We ran r²SCAN on monoclinic ordered Ge0.25Si0.75O2 (#9) and found that its crystallographic density D_x is 3.33 g/cm^3, its formation energy ΔE_cp relative to the most competing phases is 40 meV per atom and its E_coh per atom is 6.03 eV/atom.

We ran r²SCAN on triclinic Ti7Mn3Mg3LiN14 (#1) and found that its crystallographic density D_x is 4.73 g/cm^3, its formation energy ΔE_cp relative to the most competing phases is 53 meV per atom, its E_coh per atom is 5.53 eV/atom and its electronic density of states at the Fermi level N(E_F) is 0.06 per eV per atom.

We ran HSE on Sr2Si5N8 (Cc) and found that its theoretical lowest direct bandgap is 4.86 eV. Measurements on Sr2Si5N8 (orthorhombic, Pmn21) find a band gap of 4.68 eV (powder, diffuse reflection spectroscopy).

When monoclinic FeMgGe2O6 (#15) is calculated with r²SCAN+U, the formation energy per atom is -2.10 eV/atom.

When orthorhombic In3Mg2As3Te2 (#44) is calculated with r²SCAN+rVV10, the formation energy per atom is -0.59 eV/atom.

When a (010)-oriented surface of orthorhombic FeMnB (#69) is calculated with r²SCAN, the surface energy is 2.79 J m-2.

When MgCdGe2N4 (Pc) is calculated with HSE06+D3, the theoretical lowest direct bandgap is 3.41 eV, the theoretical E_g^SOC is 3.17 eV, the crystallographic density D_x is 5.81 g/cm^3 and the formation energy ΔE_cp relative to the most competing phases is 19 meV per atom.

We ran the study of adsorption in HSE06 (starting from r²SCAN's structures) on a (1112)-oriented surface of tetragonal Zn9Ir2Ru (#139) and found that its HSE06 adsorption energy of C is 2.86 eV, its E_ads of CH3 (HSE06) is 0.83 eV and its atomic carbon adsorption energy minus CH3 adsorption energy with the HSE06 hybrid functional is 2.03 eV.

We ran r²SCAN on ZrGa2Ge (Cmcm) and found that its average volume per atom is 18.3 Å^3/atom.

When a (110)-oriented surface of tetragonal Mo5Ge3 (#140) is calculated with r²SCAN, the E_vac − E_F is 4.74 eV.

When orthorhombic ordered Ge0.5Si0.5O2 (#20) is calculated with r²SCANh, the theoretical energy gap is 6.24 eV.

When BaCa8La2Y2Hf16Cu6Te13 (P4/mmm) is calculated with r²SCAN, the formation energy per atom is -1.03 eV/atom.

We ran r²SCAN on the (111) surface of CoPtP (P4/nmm) (no spin) and found that its E_vac − E_F is 5.15 eV.

We ran r²SCAN on a (111)-oriented surface of monoclinic Ni9Zr8Si7 (#8) (spin-paired calculation) and found that its surface energy is 2.12 J m-2.

We ran GGA-PBEsol on a (001)-oriented surface of tetragonal TiAlLaBaO6 (#100) (remark: may be polar) and found that its surface energy is 1.20 J m-2.

We ran r²SCAN on rhombohedral Ga15MnAs15Se (#160) and found that its largest atomic magnetic moment is 4.15 μB, its magnetization is 0.00 T and its FM stabilisation energy against the most favourable competing order is -2 meV per magnetic atom.

We ran r²SCAN on tetragonal Hg2Pd2Ba (#139) and found that its average volume per atom is 24.6 Å^3/atom.

When orthorhombic Pt3Ta (#59) is calculated with r²SCAN, the average volume per atom is 15.6 Å^3/atom. Experimentally, Pt3Ta (P21/m) has a volume of 15.35 Å³/atom (diffraction).

We ran r²SCAN on a (100)-oriented surface of tetragonal InOs4Sc5 (#83) and found that its E_vac − E_F is 3.71 eV.

When Lu7HfV8O24 (Pm) is calculated with r²SCAN, the G-modulus is 79 GPa and the elastic modulus is 211 GPa.

When the (100) surface of antiperovskite La3InO (Pm-3m) is calculated with r²SCAN, the ΔE_ads of undissociated N2 at the r²SCAN level is -2.67 eV.

When orthorhombic GaNi (#63) is calculated with r²SCAN, the net magnetic moment μ is 0.00 Bohr magnetons per atom.

We ran r²SCAN on a (01-12)-oriented surface of rhombohedral Ti3N (#167) and found that its surface energy is 2.32 J m-2.

When breithauptite (NiSb) is calculated with GGA-PBEsol, the net magnetic moment μ is 0.00 Bohr magnetons per atom.